Q: What does HSE06 give for rhombohedral LaFeO3?
A: The ΔEf is -2.73 eV atom⁻¹.
In the lab, LaFeO3 (Pnma) shows a formation enthalpy of -1374 kJ/mol, or -2.848 eV/atom (298 K).